Computed values

DFT (PBEsol) predicts that C1 N1 Nb1 Ta1 [P3m1, no. 156] (-1.5% uniaxial strain along [0001]) has a V/N of 13.3 Å^3/atom.

DFT (PBE) gives Nb1 Ni1 Si4 [F222, no. 22] (at 6 GPa) a V/N of 13.4 Å^3/atom.

MEAM (force field) gives NiPt [R-3m] a V/N of 13.2 Å^3/atom.

r2SCAN meta-GGA gives Co3 Ge1 Ir1 Si3 [R3, no. 146] (at 10 GPa) a V/N of 11.2 Å^3/atom.

PBEsol+D3(BJ) gives Si1 Sn3 [P-4m2, no. 115] a V/N of 30.3 Å^3/atom.

vdW-DF-cx predicts that C1 N1 Nb1 Zr1 [P4/mmm, no. 123] (-0.5% uniaxial strain along [001]) has a V/N of 11.6 Å^3/atom.

r2SCAN meta-GGA predicts that Pb2 S1 Se1 [P4/mmm, no. 123] has a V/N of 28.1 Å^3/atom.

DFT (PBEsol) predicts that Al2 Si2 Y1 [P-3m1, no. 164] (at 8 GPa) has a V/N of 18.1 Å^3/atom. Experimentally, Al2 Si2 Y1 (P-3m1) at ambient pressure has a volume of 20.06 Å³/atom (diffraction).

PET-MAD-S 1.6 (machine-learned potential) gives anatase-type zirconium(IV) oxide (+0.5% uniaxial strain along [001]) a V/N of 14.4 Å^3/atom. Measurements on unstrained ZrO2 (P21/c) find a volume of 11.72 Å³/atom (diffraction).

DFT (PBEsol) gives Al1 Nb4 Te8 [F-43m, no. 216] (-3% biaxial strain in the (111) plane) a V/N of 25.3 Å^3/atom.

DFT-LDA gives Sb2 Se2 Sn1 Te2 [R3m, no. 160] a V/N of 28.2 Å^3/atom.

PET-OMat-S (machine-learned potential) predicts that Ge1 O8 Si3 [P-4, no. 81] has a V/N of 15.7 Å^3/atom.

DFT (PBEsol) gives titanium(II) selenide [Pnma, no. 62] (+0.8% uniaxial strain along [100]) a V/N of 16.9 Å^3/atom. As measured, unstrained TiSe (Pnma) has a volume of 17.56 Å³/atom (diffraction).

SevenNet-l3i5 (machine-learned potential) gives Fe6 Ge3 Li1 Sn1 [R3m, no. 160] (-1.6% biaxial strain in the (0001) plane) a V/N of 13.5 Å^3/atom.

DFT (PBEsol) gives Pt2 Ti1 Zn1 [Fm-3m, no. 225] a V/N of 14.7 Å^3/atom.

SevenNet-l3i5 (machine-learned potential) predicts that CoNiGeSi [Pmm2] has a V/N of 12.3 Å^3/atom.